* CsCr(SeO4)2 (P-3): r2SCAN largest spin moment within a sphere 2.41 μB
* CaNiGe2O6 (P21/c): r²SCAN+U largest spin moment within a sphere 1.70 μB, best other order less best altermagnet -4.8 meV per magnetic atom [experimental value: CaNiGe2O6 (C2/c): ordered moment 2.09 μB (for Ni, 1.4 K, neutron powder diffraction)]
* Fr2AuCl4 (P4/mmm): r²SCAN+rVV10 largest spin moment within a sphere 0.43 μB
* CsGdCdSe3 (Cmcm): r²SCAN+rVV10 largest spin moment within a sphere 6.99 μB, best other order less best altermagnet -1.3 meV per magnetic atom
* YZrMn4Ge4 (P4/mmm): r2SCAN largest spin moment within a sphere 3.41 μB, mean spin splitting in the top 1 eV of filled states 0.126 eV, mean spin splitting in the bottom 1 eV of empty states 0.15 eV, largest spin polarisation of a current 15 %, best other order less best altermagnet 9.6 meV per magnetic atom
* VCl3 (vanadium(III) chloride) (P-1): r²SCAN+U+rVV10 largest spin moment within a sphere 1.75 μB
* Gd4Co3Ga16 (P4/mmm): r2SCAN largest spin moment within a sphere 7.09 μB, mean spin splitting in the top 1 eV of filled states 0.046 eV, mean spin splitting in the bottom 1 eV of empty states 0.054 eV, largest spin polarisation of a current 9 %, best other order less best altermagnet 0.5 meV per magnetic atom
* Ti2FeIn (P4/mmm): r2SCAN largest spin moment within a sphere 2.15 μB
* Fe2Rh3Pt2 (Cmmm): r2SCAN largest spin moment within a sphere 3.28 μB
* Nb6FeAl (Pm-3): r2SCAN largest spin moment within a sphere 2.44 μB
* SrV4O9 (P4/n): r²SCAN+U largest spin moment within a sphere 0.70 μB, mean spin splitting in the top 1 eV of filled states 0.024 eV, mean spin splitting in the bottom 1 eV of empty states 0.024 eV, best other order less best altermagnet -0.1 meV per magnetic atom
* ScCoAs (P-62m): r2SCAN largest spin moment within a sphere 1.25 μB
* AgCu5Br12 (P-1): r²SCAN+U+rVV10 largest spin moment within a sphere 0.47 μB
* CrNbF6 (P-1): r²SCAN+U largest spin moment within a sphere 3.12 μB
* LaFeSn (P4/nmm): r2SCAN largest spin moment within a sphere 2.83 μB
* Eu(SeO3)Br (Pnma): r2SCAN largest spin moment within a sphere 5.98 μB, best other order less best altermagnet -20 meV per magnetic atom
* V2MoSe6 (C2/m): r²SCAN+rVV10 largest spin moment within a sphere 0.84 μB
* ZrNbCo2 (P21/m): r2SCAN largest spin moment within a sphere 0.96 μB
* Ba2IrO4 (P21/c): r2SCAN largest spin moment within a sphere 1.15 μB, best other order less best altermagnet -6.2 meV per magnetic atom [experimental value: Ba2IrO4 (I4/mmm): ordered moment 0.34 μB (for Ir, muon spin rotation)]
* Gd3BiO4I4 (Amm2): r²SCAN+rVV10 largest spin moment within a sphere 6.86 μB
* Cr2Ni3Pt4 (C2/m): r2SCAN largest spin moment within a sphere 2.80 μB
* CoSc2O4 (Fd-3m): r²SCAN+U largest spin moment within a sphere 2.56 μB
* BaCaFeSe3 (Cmcm): r²SCAN+rVV10 largest spin moment within a sphere 3.28 μB
* MgTi11O20 (Cm): r²SCAN+U largest spin moment within a sphere 0.66 μB, best other order less best altermagnet -2.5 meV per magnetic atom
* CrH2 (chromium dihydride) (I4/mmm): r2SCAN largest spin moment within a sphere 2.45 μB
* CaFeCoB2 (I-4m2): r2SCAN largest spin moment within a sphere 1.22 μB
* MnPaAsO6 (P-31c): r²SCAN+U largest spin moment within a sphere 4.34 μB, mean spin splitting in the top 1 eV of filled states 0.012 eV, mean spin splitting in the bottom 1 eV of empty states 0.004 eV, best other order less best altermagnet 1.0 meV per magnetic atom
* δ-Pu (Fm-3m): r2SCAN largest spin moment within a sphere 4.83 μB
* WOF3 (P212121): r²SCAN+U largest spin moment within a sphere 0.42 μB, mean spin splitting in the top 1 eV of filled states 0.001 eV, mean spin splitting in the bottom 1 eV of empty states 0.003 eV, best other order less best altermagnet 1.6 meV per magnetic atom
* Sr3Ca12La (P4/mmm): r2SCAN largest spin moment within a sphere 0.92 μB
* Ba2Fe4CP3 (Amm2): r2SCAN largest spin moment within a sphere 2.11 μB, best other order less best altermagnet -49 meV per magnetic atom
* NiNp3O10 (P-1): r²SCAN+U largest spin moment within a sphere 1.66 μB